compound & space group & system & functional & remark & EA [eV] & measured \\
\hline
orthorhombic ZnSiN2 & Pna21 & (100) surface, 13.1 Å film & HSE06@PBE & - & 3.0 & - \\
Na4S4Sn (001) & P-42_1c & 13.9 Å thick layer & PBEsol & - & 3.8 & - \\
AlGaNP (11-20) & R3m & 8.6 Å thick layer & LDA & - & 4.5 & - \\
HfSe4Zr (010) & P2_1/m & 5.9 Å thick layer & PBEsol & - & 4.3 & - \\
AlGa5SeTe5 & - & isolated sheet & PBEsol+D3 & - & 3.5 & - \\
As2SbSc3Se3Te6 & - & isolated sheet & HSEsol & doubtful & 5.3 & - \\
Be3S4Se2Zn3 (010) & Cm & 16.8 Å thick layer & PBEsol & - & 3.3 & - \\
Cd2HgS2Se (11-20) & P3m1 & 8.4 Å thick layer & HSEsol & - & 4.3 & - \\
Bi3SbSe2Te4 & - & isolated sheet & PBEsol & - & 4.7 & - \\
Ga6SSe5 & - & isolated sheet & PBE & doubtful & 3.8 & - \\
α-GeS & - & isolated sheet, 2 layers thick & r2SCAN & - & 3.4 & GeS (Pnma): electron affinity = 4.11 eV (photoemission ionisation energy minus band gap) \\
SSeSn2 (11-20) & R-3m & 8.3 Å thick layer & HSE06 & - & 3.6 & - \\
NiO2 & - & sheet, under -1.5% of biaxial strain in its plane & HSE06 & - & 6.7 & - \\
Hg2S4SeZn3 (010) & Imm2 & 7.9 Å thick layer & SCAN & - & 4.3 & - \\
Cl2CuLi (11-20) & P3m1 & 5.8 Å thick layer & PBEsol+D3(BJ) & - & 2.4 & - \\
O2Ti & - & (001)-cut slab, ~9 Å thick, outermost O replaced by S & HSE06 & - & 4.8 & - \\
wurtzite InSb (11-20) & P6_3mc & 4.6 Å thick layer & PBE & - & 3.6 & InSb (zincblende, F-43m): electron affinity = 4.72 eV (300 K) \\
wurtzite AlP (11-20) & - & 9.7 Å thick layer & r2SCAN & - & 3.8 & - \\
S4Se2Sn3 & - & isolated sheet & LDA & - & 5.6 & - \\
GeO4Si (100) & P2_1 & 4.3 Å thick layer & HSE06@PBE & - & 3.5 & - \\
C2HfSi (11-20) & P3m1 & 10.1 Å thick layer & WC & - & 2.5 & - \\
wurtzite MgTe & P63mc & (10-10) surface, 15.8 Å film & r2SCAN & - & 3.0 & - \\
AsP2Si3 & - & isolated sheet & r²SCAN+D3(BJ) & - & 4.0 & - \\
Al2GaP3 (010) & Cc & 5.8 Å thick layer & optB88-vdW & - & 5.1 & - \\
LaO4Sb (001) & Pbcn & 7.7 Å thick layer & PBE+D3 & - & 4.3 & - \\
PbBr2 & Cmce & sheet, 2 layers & LAK & - & 4.0 & - \\
GeO4Sn (010) & P2_1/c & 4.7 Å thick layer & PBEsol & - & 6.2 & - \\
AlGe2S5Sb & P3m1 & isolated sheet, 1-layer & rev-vdW-DF2 & doubtful & 4.4 & - \\
AlIn2P3 (010) & Cc & 12.2 Å thick layer & PBEsol & - & 4.2 & - \\
AlN (10-10) & - & 13.5 Å thick layer & r2SCAN & - & 2.7 & AlN (wurtzite, P63mc): electron affinity = 1.9 eV (298 K) \\
CuPt-ordered GaInP2 (11-20) & R3m & 4.0 Å thick layer & PBEsol & - & 3.7 & - \\
KLaTiO4 & P4/nmm & (100) surface, 9.5 Å film & PBEsol & - & 2.0 & - \\